Computed values

r2SCAN+rVV10 predicts that TaN [P6₃mc] has a mean atomic volume of 13 Å³/atom. Experiment gives TaN (P6/mmm) a volume of 11.31 Å³/atom (diffraction).
r²SCAN predicts that SrFeN₂ [Cmce] ((100) biaxial strain, ε∥ = +2.25%, ε⊥ = 0) has a N(E) within ~0.4 eV of EF of 0.611 states/eV per atom, an energy relative to the unstrained structure of 10.13 meV atom⁻¹ and an average in-plane normal stress (+ tensile, − compressive) of 4.951 GPa.
BEEF-vdW predicts that Nb7Co6 [R-3m] (at 12 GPa) has a N(E) within ~0.4 eV of EF of 1.027 states/eV per atom.
MN15 gives α-PbO [P4/nmm] (ε_[100] = +2%, uniaxial) a calculated smallest direct gap of 4.757 eV. Experimentally, unstrained PbO (P4/nmm) has a smallest direct gap of 2.84 eV (300 K, optical absorption).